First-principles data

We ran DFT (PBEsol) on N4 Sn3 (P31c) (remark: doubtful) and found that its directional harmonic mean hole mass ⟨1/mh*⟩⁻¹ is 1.469 mₑ.
When Pd (Fm-3m) (at 7.5 GPa) is calculated with GFN1-xTB (tight binding), the cell volume per atom is 15.1 Å^3/atom. Experimentally, Pd (Fm-3m) at ambient pressure has a volume of 14.71 Å³/atom (diffraction).
When Ga1 N1 (P-6m2) is calculated with r2SCAN+D3(BJ) (remark: doubtful: it includes the strain energy of another functional's geometry), the heat of formation is 0.29 eV/atom. When Ga1 N1 (P63mc) is measured, the formation enthalpy is -160 kJ/mol.
We ran DFT (PBEsol) on ordered Ga0.875Al0.125P0.375As0.625 (Pm) (-1% biaxial strain in the (001) plane) and found that its cell volume per atom is 21.4 Å^3/atom.
We ran DFT (r2SCAN) on Hf2 Sc1 V1 (Pmm2) and found that its net magnetic moment μ is 0.42 μB/atom.
We ran SevenNet-l3i5 (machine-learned potential) on Cl1 Ni3 P1 Sb2 (C2) (-1% uniaxial strain along [001]) and found that its cell volume per atom is 17.5 Å^3/atom.
When Al5 Cu2 Ni2 Rh1 (Cm) (+4.5% shear strain between [001] and [010]) is calculated with DFT (r2SCAN), the electronic DOS in a window of about ±0.2 eV centered on the Fermi energy is 0.350 states/eV per atom, the E(ε) − E(0) is 5.985 meV/atom and the shearing stress is 3.104 GPa.
We ran DFT (PBEsol) on In3 Lu1 (Pm-3m) and found that its bulk modulus is 65 GPa.